Cu7Co6ScO14 (copper cobalt scandium oxide) [R-3] | r2SCAN+U | ΔHf -1.3 eV atom⁻¹
intermetallic Sc5MgOs4 [R-3m] | r2SCAN | crystallographic density Dx 9.74 g/cc | decomposition energy (negative if stable) 54 meV/atom | cohesive energy per atom 5.75 eV atom⁻¹ | total DOS at the Fermi energy 0.68 per eV per atom
intermetallic ZrNb9 [P4/m] | r2SCAN | calculated energy band gap 0.0 eV
LiLa2SbS5 [Pnma] | r2SCAN | magnetic moment 0.0 Bohr magnetons per atom
Al3Ge [Cmcm], no spin | r2SCAN | ΔHf 0.1 eV atom⁻¹
BeHfSe2 [P63mc] | r2SCAN+rVV10 | ΔHf -1.0 eV atom⁻¹
Ta9Ir8AuGa2Ge7 [Imm2], (110) surface | r2SCAN | E_surf 2.6 J/m2
MgNi2H4 (magnesium nickel hydride) [Cmcm] | PBEsol | V/N 7 Å³/atom
LuAlTeO6 [P312], temperature: 300 | r2SCAN | lattice thermal conductivity along the most conductive direction at 300 K (BTE, r2SCAN) 13.94 W/(m K) | directionally averaged lattice thermal conductivity κl at 300 K for a monoisotopic composition (Peierls–Boltzmann equation, r2SCAN) 13.23 W/(m K) | proportion of heat-carrying phonon scattering due to four-phonon interactions in an r2SCAN BTE calculation at 300 K 3.1 % | phonon mean free path at which the normalized cumulative κL reaches 0.5 (BTE with r2SCAN, T = 300 K) 63.0 nm | a-axis lattice thermal conductivity at 300 K (r2SCAN, phonon BTE) 13.94 W/(m K) | lattice thermal conductivity along the b axis at 300 K (BTE, r2SCAN) 13.94 W/(m K)
NaSrCu2Sb2 (sodium strontium copper antimonide) [P-3m1] | r2SCAN+rVV10 | crystallographic density Dx 5.38 g/cc | total DOS at the Fermi energy 0.244 per eV per atom
Li3GeAs3Te7 [R3] | r2SCAN | ΔHf -0.4 eV atom⁻¹
Sc2TlC (scandium thallium carbide) [R-3m], spin-orbit: if heavy | the Boltzmann equation for a metal (on r2SCAN's electron-phonon coupling, with PBEsol's spin-orbit correction) | phonon-limited electrical resistivity at 300 K (r2SCAN, including any spin-orbit correction) 15.69 uOhm cm | minimum eigenvalue of the electron-phonon resistivity tensor ρe-ph at 300 K 10.84 uOhm cm | ratio of the largest to the smallest principal resistivity 13.76 | electronic mean free path ℓ at T = 300 K from r²SCAN, with any spin–orbit coupling correction included 22.1 nm | Drude momentum relaxation time of electrons at 300 K in r2SCAN, with any spin-orbit coupling correction included 31.1 fs | 300 K resistivity of 8-nm-wide square nanowires from r2SCAN, corrected for spin-orbit interaction where applicable 24.6 uOhm cm
ThIr3B2 (thorium iridium boride) [P6/mmm] | r2SCAN | ΔHf -0.7 eV atom⁻¹
LiNiBeSi (lithium nickel beryllium silicide) [F-43m] | r2SCAN+rVV10 | shear modulus 81 GPa | tensile modulus 203 GPa
CuNb2O6 (copper niobium oxide) [I222] | r2SCAN+U | V/N 12 Å³/atom; vs experiment: CuNb2O6 (Pbcn): volume 11.26 Å³/atom (diffraction)
half-Heusler ThPtSn, temperature: 300 | r2SCAN | lattice thermal conductivity along the most conductive direction at 300 K (BTE, r2SCAN) 4.10 W/(m K) | directionally averaged lattice thermal conductivity κl at 300 K for a monoisotopic composition (Peierls–Boltzmann equation, r2SCAN) 4.17 W/(m K) | proportion of heat-carrying phonon scattering due to four-phonon interactions in an r2SCAN BTE calculation at 300 K 10.0 % | phonon mean free path at which the normalized cumulative κL reaches 0.5 (BTE with r2SCAN, T = 300 K) 17.7 nm | a-axis lattice thermal conductivity at 300 K (r2SCAN, phonon BTE) 4.10 W/(m K) | lattice thermal conductivity along the b axis at 300 K (BTE, r2SCAN) 4.10 W/(m K)